DFT results

With SOGGA, we obtain for Pb2ZrO2Se2 (I4/mmm, no. 139) (+1% uniaxial strain parallel to [110]) a calculated electronic band gap of 1.0 eV.
With HSE06+D3(BJ), we obtain for C16H15 (P-1, no. 2) (0.5 GPa) (remark: doubtful: the cell isn't fully relaxed) a calculated electronic band gap of 1.6 eV.
With PBEsol+DMFT, we obtain for FeNiSe4 (P2_1/c, no. 14) a largest long-lived d-shell local moment in the paramagnetic state of 0.334 μB, a largest instantaneous d-shell moment m_inst of 1.613 μB and a quasi-particle mass in units of the bare band mass of 1.510.
Calculations on cesium tetrafluoromanganate(II) (Cs2MnF4) (I4/mmm, no. 139) with hybrid DFT (HSE06) (remark: not the ground state) yield a directionally averaged hole effective mass (harmonic mean) of 1.181 m0, an isotropic shear modulus μ (Hill approximation) of 14.52 GPa, an aggregate Young's modulus Y (VRH) of 37.82 GPa, an elastic stiffness c11 of 59.70 GPa, an elastic stiffness c12 of 23.45 GPa and an elastic stiffness c13 of 19.58 GPa.
Calculations on ScGeSbS4 (R3m, no. 160) (at the lattice parameters of ScGeSbSe4) with r2SCAN+rVV10 yield a mean nearest-neighbour (NN) spacing of 2.603 Å and an average first-shell bond length around the S site of 2.693 Å.
Calculations on Ba4ZnCd (P4/nmm) with DFT (PBEsol) yield a V/N of 42 Å³ per atom.
Calculations on TaTiIr10 (Pmmm, no. 47) ((001) plane strained biaxially by +1%) with DFT (r2SCAN) yield a mean density of states in a window of roughly ±0.4 eV centred on EF of 0.724 states/eV per atom, an energy difference ΔE with respect to the unstrained lattice of 5.024 meV/atom and a mean in-plane stress (negative in compression) of 5.490 GPa.
Calculations on CaC4O4 (I41/amd) with B1WC yield a calculated direct gap Eg,dir of 5.436 eV.
Calculations on Mn2IrIn (F-43m, no. 216) with DFT (PBEsol) yield a mass density of 11.71 g/cm^3, a mean nearest-neighbour (NN) spacing of 2.678 Å, a unit-cell parameter a of 6.184 Å and a ⟨dNN⟩ (Ir site, 8-fold coordination) of 2.678 Å.
Calculations on SrCl2 (P63/mmc) with rev-vdW-DF2 yield a V/N of 24 Å³ per atom. Experimentally, SrCl2 (Fm-3m) has a volume of 28.23 Å³/atom (diffraction).
Calculations on defect zincblende Si3P4 with SCAN yield a directionally averaged hole effective mass (harmonic mean) of 0.315 m0.
Calculations on MgSrO4 (C2/m) (at 12 GPa) with M11 yield a calculated direct gap Eg,dir of 10.62 eV.